DFT results

Cd3HgSb4As4 (R3m), +3% biaxial strain in the (0001) plane | r²SCAN+D3(BJ)+SOC | electronic density of states near the Fermi level (within about 0.4 eV) 0.382 states/eV per atom | average in-plane stress (σ_xx + σ_yy)/2 (tensile > 0) 2.261 GPa
tetragonal InRh2NiC (P4/mmm) | HSE | second-order elastic constant C33 317.8 GPa | second-order elastic constant C44 41.76 GPa | Hill-averaged Poisson ratio 0.354 | longitudinal sound velocity v_l (polycrystalline) 5.676 km s⁻¹ | transverse elastic wave velocity in the polycrystal 2.695 km s⁻¹ | θ_D from elastic constants 386.4 K
Li2SnSTe2 (P3m1) | r²SCAN | minimum optical phonon frequency ω_min at the Γ point (imaginary modes negative) 29.89 cm⁻¹
orthorhombic CaSrGaSi (Amm2) | GGA-PBEsol | bulk modulus B 43 GPa
monoclinic Mo2WMn6Pt3 (C2/m) | SOGGA11 | electronic density of states near the Fermi level (within about 0.4 eV) 0.992 states/eV per atom | DOS spin polarization near E_F -15.18 % | maximum spin magnetic moment on a single atom 0.938 Bohr magnetons
orthorhombic In4PNSb2 (Amm2) | r²SCAN | E_f 0.0 eV/atom
monoclinic InSe (C2/m), -4.5% axial strain along [001] at fixed cross-section | rVV10 (remark: doubtful: it relaxed to a cell whose proportions differ from the given one's by over 8%; without LO-TO splitting) | top zone-centre optical mode 207 cm⁻¹; vs experimental value: unstrained InSe (gamma (layered), R3m): highest zone-centre phonon = 227 cm⁻¹ (Raman)
CsCuSe (Cmcm), -2.4% uniaxial strain along [100] | r²SCAN | static dielectric constant ε_0 7
rhombohedral Zn3GaAlSe6 (R3m) | HISS | average electron effective mass 0.17 m_e
tetragonal NaScGeO4 (I-4) | SevenNet-l3i5 (machine-learned potential) (remark: without LO-TO splitting) | top zone-centre optical mode 789 cm⁻¹
trigonal VSnS2Se2 (P-3m1) | r²SCAN | calculated band gap 0.0 eV
tetragonal SrRhSi3 (I4mm) | OFR2 | E_f -0.6 eV/atom
B4NP3 (P3m1) | B1WC | calculated lowest direct bandgap 1.545 eV
LiAlSiSe4 (I-4) | HSE | ρ 3.691 g cm⁻³ | mean nearest-neighbor separation 2.345 Å | lattice parameter along the a axis 5.798 Å | cell parameter along the c axis 10.12 Å | Li-site bond length averaged over the 4 nearest neighbours 2.598 Å
monoclinic SrGeNb2O8 (C2/m), (001) biaxial strain, ε = -3% | PET-OMAD-S (machine-learned potential) | volume per atom 14 Å^3/atom
orthorhombic Sc2Ni5RhB4 (Cmmm) | PET-OMat-S (machine-learned potential) | E_f -0.5 eV/atom
rhombohedral LiAg2BiCl6 (R3) | r²SCAN+D4 (remark: without LO-TO splitting) | top zone-centre optical mode 259 cm⁻¹
monoclinic Sn2O3 (C2/m) | r²SCAN+rVV10 | volume per atom 16 Å^3/atom
monoclinic Cu2CdSiSSe3 (Cm), +1.6% axial strain in the [100] direction | LDA | volume per atom 21 Å^3/atom
monoclinic ordered Hg0.5Zn0.5Se0.75Te0.25 (C2) | r²SCAN | volume per atom 27 Å^3/atom
monoclinic ordered K0.5Na0.5TlI2 (P2/m) | HISS+SOC | calculated lowest direct bandgap 3.404 eV
monoclinic InMoO4F (C2/m), at 6 gigapascals | GGA-PBEsol | minimum optical phonon frequency ω_min at the Γ point (imaginary modes negative) -47.29 cm⁻¹ | direction-averaged optical dielectric constant 3.632 | zero-frequency electronic refractive index (directional average) 1.906
tetragonal AgBiF4 (I4_1/amd), (001) biaxial strain, ε = +1.6% | r²SCAN | E_strain 2.814 meV per atom | average in-plane stress (σ_xx + σ_yy)/2 (tensile > 0) 1.848 GPa
rhombohedral ordered In0.75Al0.25Sb0.25As0.75 (R3m) | optB86b-vdW | calculated band gap 0.0 eV